r2SCAN meta-GGA predicts that L12 NbCo3 [Pm-3m] has a volume of 11.7 Å³/atom.
PBEsol+U gives PbCu2Dy [Fm-3m] a volume of 18.4 Å³/atom.
r2SCAN meta-GGA predicts that IrAlF6 [R-3] has a volume of 11.3 Å³/atom.
DFT (PBEsol) predicts that Ag2GeSTe2 [Cmc21] (uniaxial strain ε = +0.8% along [100]) has a volume of 27.0 Å³/atom.
r2SCAN meta-GGA predicts that Li4Sr4Bi3Sb [I4mm] (+0.75% uniaxial strain along [100]) has a volume of 29.1 Å³/atom.
MACE-MPA-0 (machine-learned potential) predicts that Ca3HfTiO7 [I4mm] has a volume of 13.3 Å³/atom.
r2SCAN meta-GGA predicts that In4NAsSb2 [P3m1] has a volume of 28.2 Å³/atom.
rVV10 gives tetradymite-type Bi2Te2Se (uniaxial strain ε = +1.5% along [11-20]) a volume of 34.2 Å³/atom.
HSE06 hybrid DFT gives Bi2SnHg [Fm-3m] (pressurized to 3 GPa) a volume of 26.9 Å³/atom.
r2SCAN+D3(BJ) gives SnCdO2 [Pmm2] (pressurized to 8 GPa) a volume of 14.8 Å³/atom.
r2SCAN+SOC gives Pd6Cu [R-3] a volume of 14.5 Å³/atom.
DFT (PBEsol) gives Ag3RuSc4 [P4/mmm] a volume of 18.4 Å³/atom.
PET-OMat-S (machine-learned potential) gives ZnSnSSe [Pmmn] a volume of 23.1 Å³/atom.
r2SCAN meta-GGA gives La4PSe3 [I4/mmm] ((001) in-plane biaxial strain of +0.75%) a volume of 28.7 Å³/atom.
DFT (PBEsol) gives BiKSSe [P2/m] a volume of 28.1 Å³/atom.
PET-MAD-S 1.6+D3(BJ) (machine-learned potential) gives ordered Mg0.8Zn0.2S0.2Se0.8 [P1] a volume of 24.4 Å³/atom.
r2SCAN+D3(BJ) predicts that ZnAs2Te [R3m] (+1% biaxial strain in the (0001) plane) has a volume of 25.1 Å³/atom.
r2SCAN meta-GGA predicts that MgPbSSe [R3m] has a volume of 23.4 Å³/atom.
r2SCAN meta-GGA predicts that Ga5N2As2Sb [Cm] has a volume of 18.5 Å³/atom.
r2SCAN+rVV10 predicts that CS2 (carbon bisulfide) [P42/mnm] has a volume of 26.1 Å³/atom.
r2SCAN meta-GGA gives GaMg2 [Pnma] a volume of 19.7 Å³/atom. When GaMg2 (P-62c) is measured, the volume is 20.15 Å³/atom (diffraction).
DFT (PBEsol) predicts that CaMgPb2P4 [Aem2] has a volume of 28.4 Å³/atom.
DFT (PBEsol) predicts that HfGe [Immm] has a volume of 18.7 Å³/atom.
DFT-LDA predicts that ordered Rb0.5K0.5CuH2 [F-43m] has a volume of 13.2 Å³/atom.